First-principles data

Task: estimate the PET-OMat-S (machine-learned potential) result for NiRh₅ (P6̄m2) (remark: without LO-TO splitting).
Answer: highest zone-center phonon 252 cm⁻¹

Q: What does DFT (PBEsol) give for K₂RbBiF₆ (R3) (+1% biaxial strain in the (11-20) plane) (remark: without LO-TO splitting)?
A: The highest zone-center phonon is 415 cm⁻¹.

Task: estimate the r2SCAN meta-GGA result for CsK₂Br₃ (Immm) (at 6 GPa) (remark: without LO-TO splitting).
Answer: highest zone-center phonon 187 cm⁻¹

Task: estimate the optPBE-vdW result for Fr2MoAgCl6 (Fm-3m) (remark: without LO-TO splitting).
Answer: highest zone-center phonon 288 cm⁻¹

Q: What does r2SCAN+rVV10 give for SnMn₂S₆ (P3̄m1) (on the lattice of TiMn2S6) (remark: without LO-TO splitting)?
A: The highest zone-center phonon is 412 cm⁻¹.

Task: estimate the GAM result for CoNi₃ (I4/mmm) (remark: without LO-TO splitting).
Answer: highest zone-center phonon 288 cm⁻¹

Task: estimate the DFT (PBEsol) result for Nb4SiC2Sb (P-6m2) (remark: without LO-TO splitting).
Answer: highest zone-center phonon 616 cm⁻¹

Task: estimate the PET-OMAD-S (machine-learned potential) result for elemental silicon (Si) (Ia3̄) (at 2 GPa) (remark: without LO-TO splitting).
Answer: highest zone-center phonon 478 cm⁻¹
In the lab, Si (diamond, Fd-3m) at ambient pressure shows a highest zone-centre phonon of 520.2 cm⁻¹ (single crystal, 298 K, Raman scattering).

Task: estimate the r2SCAN+D3(BJ) result for PtN₂O₂ (R3̄m) (remark: without LO-TO splitting).
Answer: highest zone-center phonon 2502 cm⁻¹

Task: estimate the DFT (PBEsol) result for MgScInS₄ (Imma) (remark: without LO-TO splitting).
Answer: highest zone-center phonon 378 cm⁻¹

Task: estimate the PET-OMAD-S+D3(BJ) (machine-learned potential) result for TlMgInI₂Br₄ (C2) (remark: without LO-TO splitting).
Answer: highest zone-center phonon 255 cm⁻¹

Task: estimate the r2SCAN meta-GGA result for Hf₄ZrN₄ (I4/m) (remark: without LO-TO splitting).
Answer: highest zone-center phonon 532 cm⁻¹

Task: estimate the DFT (PBEsol) result for PtCoSi (F4̄3m) (remark: without LO-TO splitting).
Answer: highest zone-center phonon 388 cm⁻¹

Q: What does HSE06+D3(BJ) give for Ti₃S₂Se₄ (P3̄m1) (remark: without LO-TO splitting)?
A: The highest zone-center phonon is 412 cm⁻¹.

Task: estimate the DFT (PBEsol) result for Ni₃Rh (Pm3̄m) (remark: without LO-TO splitting).
Answer: highest zone-center phonon 274 cm⁻¹

Q: What does r2SCAN meta-GGA give for orthorhombic barium silicide (-0.8% biaxial strain in the (010) plane) (remark: without LO-TO splitting)?
A: The highest zone-center phonon is 509 cm⁻¹.
Experiment gives BaSi2 (orthorhombic, Pnma) a highest zone-centre phonon of 486 cm⁻¹ (film, Raman microscopy).

Q: What does r2SCAN+D3(BJ) give for NbOClBr₂ (C2) (remark: without LO-TO splitting)?
A: The highest zone-center phonon is 649 cm⁻¹.

Q: What does DFT (PBEsol) give for La4Y2O9 (P3m1) (remark: without LO-TO splitting)?
A: The highest zone-center phonon is 555 cm⁻¹.

Q: What does r2SCAN meta-GGA give for KMg₄Sb₃ (R3̄m) (remark: without LO-TO splitting)?
A: The highest zone-center phonon is 310 cm⁻¹.

Task: estimate the DFT (PBEsol) result for NbRu₂CN₂ (Amm2) (remark: without LO-TO splitting).
Answer: highest zone-center phonon 604 cm⁻¹

Q: What does DFT (PBEsol) give for Zn₂PtAg (Pmmm) (remark: without LO-TO splitting)?
A: The highest zone-center phonon is 191 cm⁻¹.

Task: estimate the DFT (PBEsol) result for MgGeS₂ (R3̄m) (remark: without LO-TO splitting).
Answer: highest zone-center phonon 271 cm⁻¹

Task: estimate the DFT-LDA result for L10 NiFe (+1% biaxial strain in the (110) plane) (remark: without LO-TO splitting).
Answer: highest zone-center phonon 304 cm⁻¹

Q: What does DFT (PBEsol) give for ordered In₀.₆Al₀.₄P₀.₄Sb₀.₆ (R3m) (-1.5% uniaxial strain along [1-100]) (remark: without LO-TO splitting)?
A: The highest zone-center phonon is 400 cm⁻¹.

Task: estimate the DFT (PBEsol) result for ZrNi6Al (P4/mmm) (+1.5% biaxial strain in the (110) plane) (remark: without LO-TO splitting).
Answer: highest zone-center phonon 322 cm⁻¹

Task: estimate the HSE06 hybrid DFT result for Mn₂Ga₂Ge (P3̄m1) (remark: doubtful; without LO-TO splitting).
Answer: highest zone-center phonon 221 cm⁻¹

Q: What does DFT (PBEsol) give for BaRuPb₂O₆ (R3̄) (on the lattice of CaRuPb2O6) (remark: doubtful; without LO-TO splitting)?
A: The highest zone-center phonon is 736 cm⁻¹.

Task: estimate the PET-MAD-S 1.6 (machine-learned potential) result for ordered Ti₀.₅Zr₀.₅SnSb (P4mm) (remark: without LO-TO splitting).
Answer: highest zone-center phonon 237 cm⁻¹

Task: estimate the PET-MAD-S 1.6 (machine-learned potential) result for ordered Ga₀.₆Al₀.₄P₀.₄Sb₀.₆ (R3m) (remark: without LO-TO splitting).
Answer: highest zone-center phonon 428 cm⁻¹

Q: What does rVV10 give for tungstenite (tungsten disulphide) (P6₃/mmc) (+2.25% shear strain between [11-20] and [0001]) (remark: without LO-TO splitting)?
A: The highest zone-center phonon is 418 cm⁻¹.
As measured, WS2 (P63/mmc) has a highest zone-centre phonon of 438 cm⁻¹ (at 300 K, by infrared reflectance, on a pressed pellet).

Q: What does PET-OMat-S (machine-learned potential) give for Fe₆Co₄NiPd (C2/m) (remark: without LO-TO splitting)?
A: The highest zone-center phonon is 299 cm⁻¹.

Q: What does DFT (PBEsol) give for SrSe2 (C2/m) (remark: doubtful: the k-mesh, or the interpolation on it, may be too coarse; without LO-TO splitting)?
A: The highest zone-center phonon is 169 cm⁻¹.